First-principles data

Task: estimate the LDA (VWN) result for Ru$_{3}$Si [Fm-3m, #225].
Answer: average DOS within approximately ±0.2 eV of the Fermi level 1.492 states/eV per atom, mean carrier speed at the Fermi energy 2.197 10⁵ m/s, spin polarization P close to the Fermi level 8.47 % and highest spin magnetic moment among all atomic sites 0.753 μ_B

Q: What does GW (G0W0 from PBE) give for BiNaS$_{2}$ [R-3m, #166] ((0001) in-plane biaxial strain of +2.25%)?
A: The theoretical smallest valence-to-conduction band gap at the same k-point is 2.140 eV.
As measured, BiNaS2 (alloy, Fm-3m) has a band gap of 1.4 eV (nanostructure, optical absorption).

Q: What does SevenNet-0 (machine-learned potential) give for Ba$_{2}$O$_{6}$SnTi [Fm-3m, #225]?
A: The E$_{f}$ is -2.69 eV per atom.

Task: estimate the DFT-PBEsol result for Co$_{5}$Ge$_{6}$RuZr [Cmm2, #35] ((010) in-plane biaxial strain of +1.5%).
Answer: maximum distance from Zr to its first-shell neighbors 3.232 Å and lattice strain perpendicular to the (010) planes -1.104 %

Q: What does PET-OMAD-S (machine-learned potential) give for ordered Sn$_{0.75}$Si$_{0.25}$ [P-4m2, #115] (uniaxial strain ε = +0.8% along [110])?
A: The E$_{strained}$ − E$_{unstrained}$ is 0.246 meV atom⁻¹ and the uniaxial tensile stress (negative in compression) is 0.318 GPa.

Task: estimate the DFT-PBEsol result for CsO$_{8}$P$_{2}$Sb [P-3, #147].
Answer: a-axis lattice constant 4.853 Å, unit-cell parameter c 9.208 Å, ρ 3.931 g/cm³, average nearest-neighbor distance 1.706 Å, shortest Cs nearest-neighbour distance 3.116 Å and maximum distance from Cs to its first-shell neighbors 3.116 Å
Measurements on it find a = 4.825, c = 9.226 Å (293 K, diffraction).

Q: What does PET-OMAD-S (machine-learned potential) give for In4PSb3 [Pmm2]?
A: The minimum optical phonon frequency ω$_{min}$ at the Γ point (imaginary modes negative) is 36.68 cm^-1.

Task: estimate the GFN1-xTB (tight binding) result for C$_{7}$Si$_{6}$Sn [I-4m2, #119].
Answer: V/N 11.5 Å³/atom

Q: What does revPBE give for CoInNi [P3m1, #156] (in the CoAgNi lattice)?
A: The net magnetic moment μ is 0.00 μB per atom.

Q: What does DFT-PBEsol give for AgAl$_{3}$Cu$_{2}$O$_{6}$ [C2/m, #12]?
A: The a-axis lattice constant is 14.22 Å, the b is 2.861 Å, the unit-cell parameter c is 6.667 Å, the ρ is 5.558 g/cm³, the average nearest-neighbor distance is 1.888 Å and the lattice angle β of the conventional cell is 114.9 degrees.

Task: estimate the AM05 result for ordered AlSb$_{0.25}$P$_{0.75}$ [P-43m, #215] (uniaxial strain ε = +2% along [001]).
Answer: theoretical band-gap energy 0.45 eV

Task: estimate the GFN1-xTB (tight binding) result for CGe$_{3}$ [P3m1, #156].
Answer: K$_{0}$ 95 GPa

Task: estimate the rev-vdW-DF2 result for PdPtSe$_{4}$ [P2$_{1}$/c, #14] (uniaxial strain ε = -2% along [001]).
Answer: E$_{strained}$ − E$_{unstrained}$ 4.744 meV atom⁻¹ and uniaxial tensile stress (negative in compression) -3.387 GPa

Task: estimate the DFT (r2SCAN) result for C$_{4}$HfMoTi$_{2}$ [C2/m, #12] (uniaxial strain ε = -1.2% along [010]).
Answer: V/N 10.7 Å³/atom

Task: estimate the RPBE+D3 result for InGaSeTe [Cm] (+1.5% biaxial strain in the (100) plane) (remark: doubtful: the gap is so narrow that the bands may be crossed or inverted).
Answer: theoretical band-gap energy 0.09 eV

Q: What does MACE-MPA-0 (machine-learned potential) give for MoTaW$_{2}$ [P2/m, #10] ((001) in-plane biaxial strain of +2.25%)?
A: The E$_{strained}$ − E$_{unstrained}$ is 22.57 meV atom⁻¹ and the mean in-plane normal stress in the tension-positive convention is 9.392 GPa.

Q: What does r2SCAN0 give for Ga$_{2}$N$_{6}$Sc$_{3}$Y [P3m1, #156]?
A: The theoretical band-gap energy is 2.20 eV.

Q: What does TPSS give for NbO$_{8}$Si$_{2}$Zr [I-4m2, #119] (remark: doubtful)?
A: The average DOS within approximately ±0.4 eV of the Fermi level is 0.228 states/eV per atom.

Task: estimate the PET-MAD-S 1.6 (machine-learned potential) result for ordered RuP$_{0.5}$As$_{0.5}$ [Pmc2$_{1}$, #26] (+6.75% shear deformation between [010] and [001]).
Answer: E$_{strained}$ − E$_{unstrained}$ 14.04 meV atom⁻¹ and σ$_{shear}$ 4.216 GPa

Task: estimate the DFT-PBEsol result for MoN$_{4}$W$_{2}$Zr [P3m1, #156] (uniaxial strain ε = +1% along [11-20]).
Answer: average DOS within approximately ±0.2 eV of the Fermi level 0.365 states/eV per atom, E$_{strained}$ − E$_{unstrained}$ 1.509 meV atom⁻¹ and uniaxial tensile stress (negative in compression) 4.642 GPa

Task: estimate the SevenNet-l3i5+D3(BJ) (machine-learned potential) result for YSc5In2N8 [R3m].
Answer: C$_{44}$ 99.91 GPa, Poisson's ratio (Voigt–Reuss–Hill average) 0.261, polycrystalline longitudinal elastic wave velocity v$_{l}$ 7.724 km/s, transverse acoustic velocity v$_{T}$ in polycrystalline form 4.395 km/s and Debye temperature from elastic constants 635.0 K

Task: estimate the DFT-PBEsol result for zinc-blende CdTe [F-43m].
Answer: polycrystalline shear modulus in the Voigt-Reuss-Hill approximation 14.57 GPa, modulus of elasticity (Hill average) 39.20 GPa, C$_{11}$ 53.96 GPa, C$_{12}$ 36.37 GPa and C$_{44}$ 20.44 GPa
In experiments on it, the shear modulus is 14 GPa (polycrystal, 298 K), the Young's modulus is 38.4 GPa, the C11 is 53.8 GPa (single crystal, 300 K), the C12 is 38.4 GPa (zincblende, 77 K) and the C44 is 20.44 GPa (single crystal, 293 K, ultrasonic).

Q: What does DFT (LDA) give for MoReTe$_{4}$ [P-6m2, #187] (remark: doubtful: it includes the strain energy of another functional's geometry)?
A: The E$_{f}$ is 0.06 eV per atom.

Q: What does DFT-PBE give for GaO$_{3}$Sc [R32, #155] (at 16 GPa)?
A: The a-axis lattice constant is 5.102 Å, the unit-cell parameter c is 13.65 Å, the ρ is 5.265 g/cm³, the average nearest-neighbor distance is 1.966 Å, the shortest O nearest-neighbour distance is 1.937 Å and the maximum distance from O to its first-shell neighbors is 2.174 Å.